First-principles data

optB88-vdW predicts that 15R-SiC (R3m, No. 160) has a directionally averaged hole effective mass (harmonic mean) of 0.619 m_0. In experiments on SiC (alpha, wurtzite, P63mc), the hole mass is 1 m_e (300 K).

DFT-PBE predicts that Zr₂CN (P4/mmm, No. 123) has a length of lattice vector a of 3.292 Å, a c of 4.651 Å, a theoretical density of 6.870 g/cm³, a mean NN distance of 2.325 Å, a d_min(N–first shell) of 2.325 Å and a maximum distance from N to its first-shell neighbors of 2.327 Å.

SevenNet-l3i5 (machine-learned potential) predicts that ordered Mg₀.₅Cd₀.₅TiO₃ (R3, No. 146) (+1.2% uniaxial strain along [1-100]) has an elastic strain energy of 0.965 meV per atom and a uniaxial normal stress (compression negative) of 2.274 GPa.

DFT-PBE gives LiLaAg2 (P4/mmm) (+1.6% uniaxial strain along [110]) an electronic density of states near the Fermi level (within about 0.2 eV) of 0.686 states/eV per atom, a mean magnitude of the group velocity on the Fermi surface of 4.999 10⁵ m/s, an elastic strain energy of 0.328 meV per atom and a uniaxial normal stress (compression negative) of 0.340 GPa.

GW (G0W0@PBE) predicts that Cu2InGaO4 (P-3m1) has a calculated band gap of 1.63 eV.

rev-vdW-DF2 gives Li₂Pd (R3m, No. 160) a formation energy per atom of -0.24 eV/atom.

DFT-PBE predicts that MoNbRu2 (I4/mmm) (+5.4% shear strain between [001] and [110]) has an electronic density of states near the Fermi level (within about 0.2 eV) of 1.246 states/eV per atom, a mean magnitude of the group velocity on the Fermi surface of 4.294 10⁵ m/s, an elastic strain energy of 14.97 meV per atom and a shearing stress (τ) of 5.512 GPa.

DFT-PBEsol predicts that SnPbSi (P3m1, No. 156) has an electronic density of states near the Fermi level (within about 0.4 eV) of 0.446 states/eV per atom.

GLLB-SC gives InGaS₃ (R32, No. 155) (+1.6% biaxial strain in the (0001) plane) a calculated direct gap Eg,dir of 1.491 eV. Experimentally, unstrained InGaS3 (P61) has a band gap of 2.73 eV (imaging spectroscopic ellipsometry).

DFT-r2SCAN gives Hf2TiVO8 (Cm) (-2.25% uniaxial strain along [001]) a net spin moment of 0.08 μ_B/atom.

DFT-HSE06 predicts that Sr₂TiN₂Br₂ (I4/mmm, No. 139) (at 20 GPa) has a calculated direct gap Eg,dir of 1.308 eV.

DFT-PBEsol gives Pt₃IrSi₄ (Cm, No. 8) an electronic density of states near the Fermi level (within about 0.4 eV) of 0.222 states/eV per atom.